- orthorhombic SnO$_2$ (stannic oxide) (#61): r2SCAN+SOC volume 12.6 Å³ per atom [measured: SnO2 (P42/mnm): volume = 11.97 Å³/atom (diffraction)]
- trigonal Pb$_3$Hg$_3$Se$_5$Te (#156): r²SCAN volume 35.4 Å³ per atom
- rhombohedral MgGeTe$_2$ (#166): AM05 volume 26.8 Å³ per atom
- CaAgAuIn (F-43m): r2SCAN+D3(BJ)-ATM volume 20.9 Å³ per atom
- tetragonal BaYSe$_2$F (#123), -3% equibiaxial strain in (001): GGA-PBEsol volume 25.0 Å³ per atom
- PtCuAl (Ama2): EAM (force field) volume 13.7 Å³ per atom
- triclinic MgCu$_2$SiS$_2$TeSe (#1): PET-OMAD-S (machine-learned potential) volume 21.0 Å³ per atom
- rhombohedral Y$_2$LuAlO$_6$ (yttrium lutetium aluminum oxide) (#148): GGA-PBEsol volume 12.0 Å³ per atom
- monoclinic MgNbVO$_2$F$_8$ (#8): BEEF-vdW volume 15.9 Å³ per atom
- AsOF (Cc): r2SCAN+D3(BJ) volume 16.2 Å³ per atom
- tetragonal AgInTe$_2$ (silver indium telluride) (#122), 1 GPa: r²SCAN volume 33.3 Å³ per atom [measured: AgInTe2 (I-42d) at ambient pressure: volume = 33.02 Å³/atom (diffraction)]
- hexagonal IrO$_3$ (iridium trioxide) (#182): r²SCAN volume 10.5 Å³ per atom
- zinc-blende LiI (F-43m): PBEsol+SOC volume 31.8 Å³ per atom [measured: LiI (Fm-3m): volume = 27.00 Å³/atom (diffraction)]
- monoclinic Pb$_2$TeBr$_2$ (#12): r2SCAN+rVV10 volume 34.8 Å³ per atom
- wurtzite magnesium selenide, uniaxial strain ∥ [11$\bar{2}$0]: +1.5%: LDA volume 25.4 Å³ per atom
- trigonal GaBNP (#156), -3% equibiaxial strain in (10$\bar{1}$0): r²SCAN volume 11.2 Å³ per atom